Simulation summary

NbVO5 (space group P4/nmm) was studied in r2SCAN meta-GGA, where its calculated Eg (direct) equals 2.10 eV.

Within HSE06 hybrid DFT, Ag2GeSeS2 (space group Cc) is found to have a calculated Eg (direct) of 1.59 eV and a calculated band gap with SOC of 1.33 eV.

SrZnO2 (space group Pnma) was studied in PBE0, where its calculated Eg (direct) equals 4.57 eV, its theoretical density equals 5.57 g cm⁻³ and its decomposition energy (negative if stable) equals -1 meV atom⁻¹. In experiments on SrZnO2 (Pnma), the band gap is 3.95 eV (nanostructure, optical absorption edge).

Within HSE06 hybrid DFT, ZnAl4S7 (space group Pmn2_1) is found to have a calculated Eg (direct) of 4.30 eV.

Na6ZnO4 (space group P6_3mc) was studied in HSE06 hybrid DFT, where its calculated Eg (direct) equals 3.22 eV.

CdAlSbS (space group Pca2_1) was studied in HSE06 hybrid DFT, where its calculated Eg (direct) equals 1.86 eV and its calculated band gap with SOC equals 1.74 eV.

Within HSE06 hybrid DFT, AlSbI6 (space group C2/m) is found to have a calculated Eg (direct) of 2.68 eV and a calculated band gap with SOC of 2.46 eV.

Y2HfO5 (space group Pnma) was studied in HSE06 hybrid DFT, where its calculated Eg (direct) equals 5.32 eV, its calculated band gap with SOC equals 5.32 eV, its theoretical density equals 6.63 g cm⁻³ and its decomposition energy (negative if stable) equals 36 meV atom⁻¹.